1. cubic Pd₆Ag₂S [Fm-3m]: r²SCAN D_calc 10.20 g/cm^3, energy relative to the most stable decomposition products -10 meV per atom, atomisation energy per atom 3.86 eV atom⁻¹, Fermi-level density of states 0.30 per eV per atom
2. monoclinic Sn₄(CO₃)I₆·H₂O (110) [P2₁/m]: r2SCAN+rVV10 ionization potential (semilocal DFT) 5.68 eV, electron affinity at the semilocal level 3.41 eV
3. tetragonal BaAg₂O₂ [I4₁/amd]: r2SCANh calculated direct band gap 2.92 eV, D_calc 6.92 g/cm^3, energy relative to the most stable decomposition products -8 meV per atom
4. ilmenite-type MgGeO3 [R-3]: DD-r2SCANH with spin-orbit coupling calculated VBM–CBM gap 7.60 eV [measured: MgGeO3 (Pbca): optical gap 5.68 eV (polycrystal, 295 K, diffuse reflectance)]
5. Y4Al2O [I4/mmm]: r²SCAN formation enthalpy -1.13 eV atom⁻¹
6. NdHf4N6 [Cmcm]: r²SCAN average volume per atom 12.7 Å³ per atom
7. monoclinic Ga₁₆Te₈Se₃₁S [Cm]: HSEsol calculated band gap including spin-orbit coupling 2.21 eV, D_calc 5.33 g/cm^3, energy relative to the most stable decomposition products 2 meV per atom
8. orthorhombic Ba₂CdS₃ [Pnma]: r2SCAN+rVV10, without spin-orbit coupling, over all directions effective mass of electrons 0.53 m_e
9. cubic YSc₃O₆ [Ia-3]: TASK calculated VBM–CBM gap 4.88 eV
10. NiC2O4 [P21/c]: HSE calculated direct band gap 5.05 eV
11. C-type scandium sesquioxide: QSGW calculated VBM–CBM gap 7.87 eV [measured: band gap 6.3 eV (bixbyite)]
12. monoclinic Y₂OS₂ [P2₁/c]: HSE calculated VBM–CBM gap 3.57 eV